DFT results

- In6Ga (C2/m), neutral In-on-Ga antisite, 28-atom cell: GGA-PBEsol density of states within about 0.4 eV of the Fermi level 0.463 states/eV per atom
- trigonal Sn2Ga3PtCa3 (P31m): MS0 density of states within about 0.4 eV of the Fermi level 0.371 states/eV per atom
- AlZr3C2 MAX phase, substitutional antimony on the zirconium site (Sb_Zr) (6-fold site), 1/18 substitution: HSE density of states within about 0.4 eV of the Fermi level 0.258 states/eV per atom
- hexagonal CrW4NbN6 (P-6m2): DFT-LDA (remark: not the ground state) density of states within about 0.4 eV of the Fermi level 0.562 states/eV per atom, spin polarisation near the Fermi level 17.91 %, largest spin moment on one atom 1.517 μB
- tetragonal ZrYN2 (P4/mmm), substitutional titanium on the yttrium site (Ti_Y), 1/8 substitution: r²SCAN density of states within about 0.4 eV of the Fermi level 0.257 states/eV per atom
- YRh2PdGa4 (R-3m), neutral Ga vacancy (10-fold site), 32-atom cell: r2SCAN+D3(BJ) density of states within about 0.4 eV of the Fermi level 0.398 states/eV per atom
- hexagonal Ga5InSr5 (P-6m2): HSE density of states within about 0.4 eV of the Fermi level 0.470 states/eV per atom
- trigonal U2AsN2 (P-3m1): r²SCAN density of states within about 0.4 eV of the Fermi level 0.810 states/eV per atom, spin polarisation near the Fermi level 91.48 %, largest spin moment on one atom 1.559 μB; vs observed: ordered moment = 1.6 μB (for U, at 4 K, by neutron diffraction)
- trigonal Ti5Hf4Ni9 (P31m): r²SCAN density of states within about 0.4 eV of the Fermi level 0.763 states/eV per atom, spin polarisation near the Fermi level 18.37 %, largest spin moment on one atom 0.452 μB, energy of mixing from NiTi and NiHf in the P31m structure -3.702 meV/atom
- trigonal InPd2S3 (P-3m1): HSEsol density of states within about 0.4 eV of the Fermi level 0.334 states/eV per atom
- orthorhombic Al3Zn3Hf2 (Pmmm): r²SCAN density of states within about 0.4 eV of the Fermi level 0.262 states/eV per atom
- tetragonal CuIr2Ti (P4/mmm): AM05 density of states within about 0.4 eV of the Fermi level 0.739 states/eV per atom